CsLiSnBr4Cl2 (C2) was studied in MACE-MPA-0+D3(BJ) (machine-learned potential), where its bulk modulus equals 11 GPa. Within PBEsol+SOC, NbReSeTe3 (P3m1) (remark: doubtful: a missing or small moment may come from starting with too little spin, or none) is found to have a net magnetic moment of 0.03 μB/atom. TaWSe3S (Pm) (+1.5% biaxial strain in the (001) plane, other dimensions held) was studied in r²SCAN+D3(BJ), where its density of states within about 0.2 eV of the Fermi level equals 0.446 states/eV per atom, its energy relative to the unstrained cell equals 7.099 meV/atom and its mean in-plane stress, positive in tension equals 3.543 GPa. Within GGA-PBEsol, AgGaSSe (I212121) is found to have a lowest optical phonon at the zone centre (negative if imaginary) of 11.57 cm⁻¹. Within PET-OMAD-S (machine-learned potential), MgAg2SiS4 (Pmn2_1) is found to have a shear modulus (Hill average) of 16.58 GPa, a Young's modulus (Hill average) of 45.58 GPa, a highest zone-centre vibration of the computed cell of 517.1 cm⁻¹, a Poisson's ratio (Hill average) of 0.375, a longitudinal speed of sound in a polycrystal of 4.601 km/s and a transverse speed of sound in a polycrystal of 2.058 km/s. Within vdW-DF-cx, IrPd3 (Pm-3m) is found to have a calculated band gap of 0.00 eV. YCoNi3Sn (P2/m) was studied in GGA-PBEsol, where its density of states within about 0.4 eV of the Fermi level equals 0.972 states/eV per atom, its shear modulus (Hill average) equals 72.49 GPa, its Young's modulus (Hill average) equals 188.1 GPa, its highest zone-centre vibration of the computed cell equals 321.7 cm⁻¹, its energy of mixing from YNi4Sn and YCo4Sn in the Cmmm structure equals 1.441 meV/atom and its Poisson's ratio (Hill average) equals 0.297. Within GGA-PBEsol, Ba2LaPt3Sn3 (R32) is found to have a density of states within about 0.4 eV of the Fermi level of 0.659 states/eV per atom and a highest zone-centre vibration of the computed cell of 181.0 cm⁻¹. Within r²SCAN, Ir4Ni (R-3m) (biaxially strained by -2% in the (0001) plane) is found to have a density of states within about 0.2 eV of the Fermi level of 1.087 states/eV per atom, an energy relative to the unstrained cell of 27.71 meV/atom and a mean in-plane stress, positive in tension of -17.12 GPa. Sc2GaAlN4 (P2/m) was studied in r²SCAN, where its shortest distance from Sc to its first shell of neighbours equals 2.188 Å and its longest distance from Sc to its first shell of neighbours equals 2.238 Å. WMoPt2 (Pmm2) was studied in PET-OMAD-S (machine-learned potential), where its bulk modulus equals 298 GPa. Measurements on unstrained Ta2Si (I4/mcm) find a band gap of 0 eV (metallic, no gap). Within r²SCAN, Ta2Si (I4/mcm) (biaxially strained by -1.5% in the (001) plane) is found to have a calculated band gap of 0.00 eV. Within HISS, ScAgAl (Amm2) is found to have a calculated band gap of 0.00 eV. Experiment gives AlAs (F-43m) a highest zone-centre phonon of 363 cm⁻¹ (zinc blende, Raman). Within GGA-PBEsol, zinc-blende AlAs (F-43m) (remark: without LO-TO splitting) is found to have a highest zone-center phonon frequency of 353 cm-1. Within HSE, NiPtF6 (R-3) (-1.5% biaxial strain in the (10-10) plane) is found to have a calculated band gap of 4.44 eV. Within r²SCAN, Pd3Zn (Pm-3m) is found to have a lowest optical phonon at the zone centre (negative if imaginary) of 133.2 cm⁻¹. Al5N2As3 (Imm2) was studied in HSE, where its volume equals 16.8 Å³/atom. Within r²SCAN, B2 KH (+2.4% biaxial strain parallel to (001), zero out-of-plane strain) (remark: without LO-TO splitting) is found to have a highest zone-center phonon frequency of 394 cm-1. Within r²SCANh, beta-Ge3N4 (P6_3/m) (under 10 GPa) is found to have a calculated band gap of 4.09 eV. Within GGA-PBEsol, Cd3Sn2Se2Te3 (R3m) is found to have a density of states within about 0.2 eV of the Fermi level of 0.193 states/eV per atom. MgCeCo2P2 (P-3m1) was studied in r²SCAN, where its elastic constant C33 equals 242.6 GPa, its elastic constant C44 equals 86.44 GPa, its Poisson's ratio (Hill average) equals 0.254, its longitudinal speed of sound in a polycrystal equals 6.130 km/s, its transverse speed of sound in a polycrystal equals 3.520 km/s and its elastic Debye temperature equals 474.1 K. Within HSEsol, Sr3Ag2Cd2P4 (P-3m1) is found to have a calculated band gap of 0.66 eV. Within PET-MAD-S 1.6 (machine-learned potential), ZnTe (P6_422) (uniaxially strained by -0.8% along [1-100]) is found to have an energy relative to the unstrained cell of 0.439 meV/atom and a uniaxial stress, positive in tension of -0.637 GPa. Within GGA-PBEsol, CsLi3Br4 (Pm-3m) (remark: doubtful: the cell and its end members may not have kept one structure) is found to have an energy of mixing from LiBr and CsBr in the Fm-3m structure of 301.0 meV/atom. Within r²SCAN, Ca4Sn2Se5S (C2) is found to have a formation energy of -1.68 eV/atom. elpasolite Cs2NaLuBr6 was studied in LAK (remark: doubtful: it includes the strain energy of another functional's geometry), where its formation energy equals -2.22 eV/atom. Within r²SCAN, LaRh2Pt3 (Cmmm) is found to have an electron-phonon coupling constant λ of 0.429 and an electrons' mean free path at 300 K of 5.572 nm. Within SevenNet-l3i5 (machine-learned potential), FeAu2Sb (I4/mmm) (remark: not the ground state; doubtful: it relaxed to a cell whose proportions differ from the given one's by over 8%; without LO-TO splitting) is found to have a highest zone-center phonon frequency of 150 cm-1. Within HSE, Ag9Au (P4/mmm) is found to have a volume of 17.7 Å³/atom. B2 ScRu was studied in r²SCAN, where its bulk modulus equals 152 GPa. Y2NbVO8 (I-4) was studied in PBEsol+U (remark: doubtful: it includes the strain energy of another functional's geometry), where its energy of mixing from YNbO4 and YVO4 in the I41/a structure equals 5.662 meV/atom. Within r²SCAN+D3(BJ)-ATM, Ti2VSi3 (Amm2) (under 4 GPa) is found to have a density of states within about 0.2 eV of the Fermi level of 0.532 states/eV per atom.